{"compound": "AuTaO₄", "space_group": "Imma", "method": "DFT-r2SCAN", "volume [Å³/atom]": 14.8}
{"compound": "CuFe₂HfC₂O₄F₁₂(101̄)", "space_group": "C2/c", "method": "r2SCAN+rVV10", "remark": "perhaps lowered by a distortion", "surface energy [J/m2]": 0.47}
{"compound": "W₃C₂", "space_group": "P6₃/mmc", "method": "DFT-r2SCAN", "magnetic moment [μB/atom]": 0.00}
{"compound": "La₂Fe₃CoGe₄(130)", "space_group": "C222", "method": "DFT-r2SCAN", "surface energy [J/m2]": 1.24}
{"compound": "MnFeSi2", "space_group": "P21", "system": "(111) surface", "method": "DFT-r2SCAN", "surface energy [J/m2]": 2.02}
{"compound": "CsSrBSe₃", "space_group": "P2₁3", "system": "spin polarisation off", "method": "r2SCAN+rVV10", "volume [Å³/atom]": 36.5}
{"compound": "CrTh₂N₃", "space_group": "Immm", "system": "j: 0.4, double counting: following, bands: pbesol, kelvin: 600", "method": "PBEsol+DMFT at 600 K with J = 0.4 eV", "magnetic ions' share of the states at the poorer edge of the gap by DMFT, taken as 0 if there is no gap or a wide band sets it [%]": 0.00}
{"compound": "LaNbO₃", "space_group": "P1", "method": "DFT-r2SCAN", "calculated band gap [eV]": 1.57}
{"compound": "YBiIn₂O₆", "space_group": "P31m", "method": "r2SCAN+rVV10", "magnetic moment [μB/atom]": 0.00}
{"compound": "CoGa₂VTe₆", "space_group": "P3̄m1", "method": "HSE06+D3", "remark": "the magnetic order is undecided", "largest atomic moment [μB]": 2.55, "magnetisation [T]": 0.13, "lead of parallel spins over the best other order [meV per magnetic atom]": 81}
{"compound": "La₂NiSnO₆", "space_group": "P2₁/c", "method": "DFT-HSE06", "largest atomic moment [μB]": 1.72, "magnetisation [T]": 0.00, "lead of parallel spins over the best other order [meV per magnetic atom]": -4}
{"compound": "KBaNbMoO₆", "space_group": "I4₁22", "system": "j: 0.1, double counting: following, bands: r2scan, kelvin: 600", "method": "r2SCAN+DMFT at 600 K with J = 0.1 eV, paramagnetic", "paramagnet's gap by DMFT [eV]": 0.0, "mass enhancement by DMFT": 1.42, "electronic heat capacity coefficient γ by DMFT, per formula unit [mJ/(mol K²)]": 18.0, "paramagnet's largest lasting local moment along one axis by DMFT [μB]": 0.41, "largest instantaneous local moment along one axis by DMFT [μB]": 1.59}
{"compound": "Pb₃YBiSe₃(211)", "space_group": "Pm3̄m", "method": "r2SCAN+rVV10", "remark": "perhaps lowered by a distortion", "surface energy [J/m2]": 0.30}
{"compound": "VCr3Ni3", "space_group": "Amm2", "method": "DFT-r2SCAN", "remark": "the magnetic order is undecided", "magnetic moment [μB/atom]": 0.09}
{"compound": "Mg2V3S5", "space_group": "P-6m2", "method": "DFT-r2SCAN", "formation energy [eV/atom]": -1.44}
{"compound": "PdSc₂O₄", "space_group": "P2₁/c", "method": "DFT-r2SCAN", "density [g/cm³]": 5.34, "energy above competing phases [meV/atom]": 69, "cohesive energy [eV/atom]": 6.21}
{"compound": "CoO(OH)", "space_group": "Pnma", "method": "the RPA on the volume (on r2SCAN's orbitals)", "volume by the RPA [Å³ per atom]": 7.43, "experimental value": "CoO(OH) (P63/mmc): volume 7.77 Å³/atom (diffraction)"}
{"compound": "ReCoCu₂AuGe", "space_group": "C2/m", "method": "DFT-r2SCAN", "magnetic moment [μB/atom]": 0.00}
{"compound": "Pd₃Al₂S₆", "space_group": "Im3̄m", "method": "rev-vdW-DF2", "formation energy [eV/atom]": -0.66}
{"compound": "La2FeGa6", "space_group": "Fm-3m", "method": "DFT-r2SCAN", "volume [Å³/atom]": 20.0}
{"compound": "CaMnBeP2", "space_group": "P21/c", "system": "(102) surface", "method": "DFT-r2SCAN", "ionization potential [eV]": 3.93}
{"compound": "Sr₃O₂", "space_group": "P1̄", "method": "DFT-r2SCAN", "remark": "the magnetic order is undecided", "magnetic moment [μB/atom]": 0.01}
{"compound": "Ca₂ZrO₄", "space_group": "P2₁/c", "method": "DFT-r2SCAN", "bulk modulus [GPa]": 132}
{"compound": "GdBiO3", "space_group": "P63/mmc", "method": "DFT-r2SCAN", "bulk modulus [GPa]": 128}
{"compound": "Cs₄Cd₅PdS₈(101)", "space_group": "C2", "method": "r2SCAN+rVV10", "surface energy [J/m2]": 0.47}
{"compound": "Zr2VMn3", "space_group": "P63/mmc", "system": "double counting: fixed, bands: pbesol, kelvin: 600", "method": "PBEsol+DMFT at 600 K with a fixed double counting, paramagnetic", "paramagnet's gap by DMFT [eV]": 0.0, "mass enhancement by DMFT": 2.20, "electronic heat capacity coefficient γ by DMFT, per formula unit [mJ/(mol K²)]": 46.5, "paramagnet's largest lasting local moment along one axis by DMFT [μB]": 1.20, "largest instantaneous local moment along one axis by DMFT [μB]": 2.46}
{"compound": "Ca₅Fe₂(CO₃)₈", "space_group": "P1", "method": "DFT-r2SCAN", "largest atomic moment [μB]": 3.91, "magnetisation [T]": 0.00, "lead of parallel spins over the best other order [meV per magnetic atom]": -22}
{"compound": "BaCu2S2", "space_group": "I41/amd", "system": "light: 405, lifetime: 1, gap: HSE06, bands: semilocal", "method": "AMSET (on r2SCAN's bands)", "mobility of holes in the cell [cm²/(V s)]": 4.6}
{"compound": "Mn₄SnTe₂", "space_group": "I4/mmm", "method": "r2SCAN+rVV10", "density [g/cm³]": 5.49, "energy above competing phases [meV/atom]": 79, "cohesive energy [eV/atom]": 3.47}
{"compound": "Hf3O", "space_group": "R-3c", "system": "(11-23) surface", "method": "DFT-PBEsol", "work function [eV]": 3.90}
{"compound": "Ba₆Ni₂O₉", "space_group": "Pmmm", "method": "DFT-r2SCAN", "remark": "the magnetic order is undecided", "magnetic moment [μB/atom]": 0.12}
{"compound": "FeGe₂", "space_group": "P4/mmm", "method": "DFT-PBEsol", "remark": "the magnetic order is undecided", "largest atomic moment [μB]": 0.17, "magnetisation [T]": 0.04, "size of the spin polarisation at Fermi level [%]": 35, "lead of parallel spins over the best other order [meV per magnetic atom]": 2, "experimental value": "FeGe2 (I4/mcm): ordered moment 1 μB (for Fe, 4.2 K, approximate)"}